Computed values

- Ca4BiAs [I4mm, tetragonal], P = 2 GPa: DFT (r2SCAN) (remark: without LO-TO splitting) highest-frequency Γ mode without LO–TO splitting 240 cm^-1
- half-Heusler HfPdSn [F-43m, cubic]: PET-OMat-S (machine-learned potential) (remark: without LO-TO splitting) highest-frequency Γ mode without LO–TO splitting 181 cm^-1
- SrPbZr2O6 [I-42m], +3% biaxial strain in the (001) plane: MACE-MPA-0 (machine-learned potential) (remark: without LO-TO splitting) highest-frequency Γ mode without LO–TO splitting 753 cm^-1
- Pt6Ge2Si [P-6, hexagonal]: PET-OMat-S (machine-learned potential) (remark: without LO-TO splitting) highest-frequency Γ mode without LO–TO splitting 349 cm^-1
- CaMgFeH6 [F-43m, cubic], +1.5% isotropic strain within the (110) plane: SevenNet-0 (machine-learned potential) (remark: without LO-TO splitting) highest-frequency Γ mode without LO–TO splitting 2010 cm^-1
- Na2Te [Fm-3m], +2.4% uniaxial strain along [111], other dimensions held: DFT (PBE) (remark: without LO-TO splitting) highest-frequency Γ mode without LO–TO splitting 147 cm^-1
- Au2AgSb [P-6m2, hexagonal]: SevenNet-l3i5 (machine-learned potential) (remark: without LO-TO splitting) highest-frequency Γ mode without LO–TO splitting 148 cm^-1
- hexagonal PtSn, uniaxial ε_[11-20] = -3%, ε_⊥ = 0: MACE-MPA-0 (machine-learned potential) (remark: without LO-TO splitting) highest-frequency Γ mode without LO–TO splitting 170 cm^-1
- PbSiP2 [R3m, rhombohedral]: PBE+D3(BJ) (remark: without LO-TO splitting) highest-frequency Γ mode without LO–TO splitting 536 cm^-1
- BaSr2Nb3O9 [P4/mmm, tetragonal]: SevenNet-0 (machine-learned potential) (remark: without LO-TO splitting) highest-frequency Γ mode without LO–TO splitting 597 cm^-1
- hcp aluminium: PET-OMAD-S (machine-learned potential) (remark: without LO-TO splitting) highest-frequency Γ mode without LO–TO splitting 305 cm^-1
- WMoSe4 [P-6m2, hexagonal]: GFN1-xTB (tight binding) (remark: without LO-TO splitting) highest-frequency Γ mode without LO–TO splitting 305 cm^-1
- WS2 (tungsten(IV) sulfide), ultrathin sheet: DFT (r2SCAN) (remark: without LO-TO splitting) highest-frequency Γ mode without LO–TO splitting 438 cm^-1
- rhombohedral elemental antimony [R-3m, rhombohedral], +0.5% strain applied along the [11-20] axis: DFT (PBE) (remark: without LO-TO splitting) highest-frequency Γ mode without LO–TO splitting 145 cm^-1; vs measured: unstrained Sb (rhombohedral beta-phase (grey arsenic type), R-3m): highest zone-centre phonon 149.2 cm⁻¹ (Raman spectroscopy)
- B2 YZn, under biaxial strain of +2% in the (111) plane, other dimensions fixed: DFT-LDA (remark: without LO-TO splitting) highest-frequency Γ mode without LO–TO splitting 149 cm^-1
- SbAlSe2Te, ultrathin sheet, using the SbScSe2Te cell parameters: DFT (PBEsol) (remark: without LO-TO splitting) highest-frequency Γ mode without LO–TO splitting 312 cm^-1